vdW-DF2 gives Al$_2$PbS$_4$ (I422) a softest optical mode frequency at q = 0 (negative if unstable) of -34.12 cm^-1. PBEsol gives Er-211 (Immm, no. 71) a theoretical density of 8.565 g/cm^3, a mean nearest-neighbour distance of 2.206 Å, a unit-cell parameter a of 3.638 Å, a b of 5.710 Å, a lattice parameter c of 11.49 Å and an average distance from the Cu site to its 2 nearest neighbors of 1.819 Å. HSEsol gives Gd2Ag2In (P4/mbm) a softest optical mode frequency at q = 0 (negative if unstable) of 53.93 cm^-1. PET-OMat-S (machine-learned potential) gives Ga$_5$InPSb$_5$ (P3m1) a cell volume per atom of 29.5 Å³/atom. rVV10 predicts that C$_{18}$H$_{12}$N$_4$ (P$\bar{1}$) (at a pressure of 1.5 GPa) has a cell volume per atom of 9.6 Å³/atom. As measured, C18H12N4 (P-1) at ambient pressure has a volume of 11.19 Å³/atom (295 K, diffraction). r2SCAN predicts that Zr2Ti3Ge4 (P21/c) has a unit-cell parameter a of 6.949 Å, a b of 6.934 Å, a lattice parameter c of 6.778 Å, a theoretical density of 6.665 g/cm^3, a mean nearest-neighbour distance of 2.599 Å and a conventional unit cell angle β of 109.8 °. r²SCAN+SOC gives fergusonite NbLuO$_4$ (C2/c) a calculated electronic band gap of 4.06 eV. r²SCAN+rVV10 gives WNbSe$_2$Te$_2$ (P3m1) (under biaxial strain of -0.5% in the (0001) plane) a unit-cell parameter a of 3.484 Å, a lattice parameter c of 27.25 Å, a theoretical density of 7.998 g/cm^3, a mean nearest-neighbour distance of 2.647 Å, a minimum first-shell coordination distance d$_{min}$ of Te of 2.715 Å and a longest Te bond length in the first coordination shell of 2.791 Å. r²SCAN+D3(BJ) predicts that fcc Ar (Fm-3m) has a cell volume per atom of 35.5 Å³/atom. r2SCAN gives B-Ta$_2$O$_5$ (C2/c) (-4.5% [100] uniaxial strain, lateral dimensions fixed) a strain energy E$_s$ of 26.80 meV atom⁻¹ and a σ (uniaxial, tension positive) of -15.69 GPa. HSE06 gives In4Sn4Bi3Sb (P-43m) (remark: doubtful) a D(E) averaged from about 0.4 eV below to about 0.4 eV above E$_F$ of 0.340 states/eV per atom. r2SCAN gives Cu$_2$GeS$_2$Te (Imm2) a unit-cell parameter a of 3.934 Å, a b of 11.46 Å, a lattice parameter c of 5.548 Å, a theoretical density of 5.194 g/cm^3 and a mean nearest-neighbour distance of 2.322 Å. HSE06 predicts that rock-salt CdTe (Fm-3m) (+1.5% biaxial strain in the (111) plane) has a D(E) averaged from about 0.2 eV below to about 0.2 eV above E$_F$ of 0.310 states/eV per atom, a ⟨v$_F$⟩ of 5.192 10⁵ m/s, a strain energy E$_s$ of 1.916 meV atom⁻¹ and a mean in-plane stress σ$_∥$ (positive = tensile) of 1.182 GPa. r2SCAN gives PtBaTeS$_6$ (P312) a theoretical density of 4.536 g/cm^3, a mean nearest-neighbour distance of 2.471 Å, a unit-cell parameter a of 6.292 Å, a lattice parameter c of 6.966 Å and an average distance from the S site to its 2 nearest neighbors of 2.423 Å. r2SCAN predicts that Ca2Co3As4 (P4mm) has a ΔH$_f$ of -0.63 eV/atom. PBEsol+SOC predicts that CrRh3 (Pm-3m) (-2% biaxial strain in the (001) plane) has a D(E) averaged from about 0.2 eV below to about 0.2 eV above E$_F$ of 0.898 states/eV per atom, a largest atomic spin magnetic moment of 1.594 μ_B and a magnitude of the largest atomic orbital magnetic moment of 0.015 μ_B. PBEsol predicts that L10 FeNi (P4/mmm) (uniaxial strain ε = +3% along [100]) (remark: not the ground state) has a calculated electronic band gap of 0.00 eV. AM05 gives TiZr$_4$LuGe$_4$ (P4/m) a D(E) averaged from about 0.2 eV below to about 0.2 eV above E$_F$ of 0.932 states/eV per atom. PBEsol gives Cd$_2$ZnRh$_4$Fe (P4/mmm) (remark: not the ground state) a theoretical density of 10.78 g/cm^3, a mean nearest-neighbour distance of 2.661 Å, a unit-cell parameter a of 4.351 Å, a lattice parameter c of 6.166 Å and an average distance from the Cd site to its 8 nearest neighbors of 2.666 Å. r2SCAN gives Cr$_2$V$_3$C$_2$N$_3$ (R3m) a DOS spin polarization near E$_F$ of 44.82 % and a largest atomic spin magnetic moment of 2.847 μ_B. PBEsol predicts that Mg$_3$Be$_3$SeTe$_5$ (P3m1) has a ΔH$_f$ of -0.58 eV/atom. PBEsol predicts that Mg2Zn4Se4TeS (Cm) has an electron effective mass of 0.13 m₀. HSE06 gives Mg3MnO4 (Pmmm) a calculated electronic band gap of 3.88 eV. PET-OMAD-S (machine-learned potential) gives Li3AgLu4Se8 (P-3m1) a B$_0$ of 52 GPa.